- TaCu$_3$ [Pm$\bar{3}$m], on the lattice of TaCo3: DFT (PBEsol) (remark: without LO-TO splitting) highest-frequency Γ mode without LO–TO splitting 256 cm-1
- cubic perovskite SrFeO3 [Pm-3m]: DFT (PBEsol) net magnetic moment μ 0.7 μ_B/atom; vs lab value: saturation moment per atom 0.7 μB (in a saturating field, 4 K, pulsed-field magnetization along [111])
- CdHg$_3$ZnTe$_5$ [R3m]: Stillinger-Weber (force field) elastic constant C$_{44}$ 13.78 GPa, ν$_H$ 0.337, longitudinal wave velocity of the polycrystalline aggregate 3.039 km s⁻¹, transverse sound velocity v$_t$ of the polycrystalline aggregate 1.507 km s⁻¹, Debye temperature (elastic) 157.7 K
- Ba$_3$ZnN$_2$O [P4/mmm]: revM06 average volume per atom 22 Å3/atom
- fluorite-type platinum dialuminide [Fm$\bar{3}$m], -2.4% uniaxial strain along [111]: DFT (PBEsol) (remark: without LO-TO splitting) highest-frequency Γ mode without LO–TO splitting 304 cm-1
- beta-zirconium monosilicide [Cmcm], +2.4% uniaxial strain along [010]: r2SCAN meta-GGA lowest zone-center optical phonon frequency (negative if imaginary) 158.9 cm-1
- Ge6SiC [R3m], +0.5% uniaxial strain along [0001]: DFT-LDA average volume per atom 19 Å3/atom
- BaSbAs [Amm2], at 3 GPa: DFT (PBEsol) average volume per atom 29 Å3/atom